Simulation summary

formula  space group  method  volume [Å³ per atom]  experimental value
zinc indium nitride (Zn3In2N4)  I-4  r2SCAN meta-GGA  14.3  -
HfTi4Se10  P-3m1  r2SCAN+rVV10  22.7  -
potassium tin arsenide (KSnAs)  P63mc  r2SCAN+rVV10  31.0  volume 31.21 Å³/atom (diffraction)
cubic HfO2  Fm-3m  r2SCAN meta-GGA  10.8  volume 11.15 Å³/atom (diffraction)
cobalt palladium thallium hydride (CoPd2TlH)  Pmmm  r2SCAN meta-GGA  13.2  -
NbInSn  Cmce  r2SCAN meta-GGA  23.1  -
tantalum vanadium iodide (TaVI6)  P42/m  r2SCAN+U+rVV10  38.2  -
TiTa2Si2N6  R-3m  r2SCAN meta-GGA  10.5  -
rubidium scandium indium fluoride (Rb2ScInF6)  Fm-3m  r2SCAN meta-GGA  19.3  -
Si3As2Se3  C2  r2SCAN+rVV10  23.5  -
C28H2O10N28S4  C2/m  HSE06+D3  12.9  -
Hf4VC3As2  P-3m1  DFT (PBEsol)  14.0  -
intermetallic ScCr2Co  Cm  r2SCAN meta-GGA  15.2  -
Si3BP5  Cm  r2SCAN+rVV10  19.5  -
lutetium copper oxide (Lu3CuO5)  P21/c  r2SCAN meta-GGA  14.4  -
LiBiO2  P4/nmm  r2SCAN meta-GGA  16.8  LiBiO2 (Ibam): volume 14.51 Å³/atom (diffraction)